Compound & Space group & System & experimental value & Functional & Remark & Highest Γ-point phonon frequency [cm⁻¹] \\
\hline
BaPbMn$_2$O$_6$ & P$\bar{6}$m2, no. 187 & - & - & PET-OMat-S (machine-learned potential) & without LO-TO splitting & 643 \\
CuIn$_2$AsS$_2$ & I$\bar{4}$m2, no. 119 & - & - & DFT-PBEsol & doubtful: differences from other cells or methods may come from unequal k-meshes, smearings or other settings; without LO-TO splitting & 304 \\
Hf2ZrNbO8 & P-4m2 & - & - & MACE-MPA-0 (machine-learned potential) & without LO-TO splitting & 656 \\
tausonite (SrTiO$_3$) & - & +1% uniaxial deformation along [001] & unstrained SrTiO3 (cubic perovskite, Pm-3m): highest zone-centre phonon = 546 cm⁻¹ (earlier experimental reports) & PET-OMAD-S (machine-learned potential) & without LO-TO splitting & 519 \\
TiNbCoAl$_5$ & P4/mmm, no. 123 & - & - & SevenNet-l3i5 (machine-learned potential) & without LO-TO splitting & 348 \\
Ba$_2$ZrTiO$_6$ & P4/mmm, no. 123 & fixed Sr$_2$ZrTiO$_6$ cell & - & SevenNet-0 (machine-learned potential) & without LO-TO splitting & 786 \\
SrZnF4 & P4/mmm & - & - & DFT-PBEsol & without LO-TO splitting & 421 \\
Ca$_2$ZrTiO$_6$ & P4/mmm, no. 123 & - & - & SevenNet-l3i5 (machine-learned potential) & without LO-TO splitting & 797 \\
L12 Fe$_3$Al & - & - & - & DFT-PBEsol & without LO-TO splitting & 370 \\
Sc3InAlN5 & Cm & on the lattice of Sc3GaAlN5 & - & DFT-r2SCAN & without LO-TO splitting & 706 \\
SnSi$_3$C$_4$ & P$\bar{4}$3m, no. 215 & - & - & DFT-PBEsol & without LO-TO splitting & 782 \\
wurtzite MgO & - & fixed ZnO cell & unstrained MgO (rocksalt, Fm-3m): highest zone-centre phonon = 396.5 cm⁻¹ (single crystal, 295 K, infrared reflectance) & DFT-PBEsol & without LO-TO splitting & 532 \\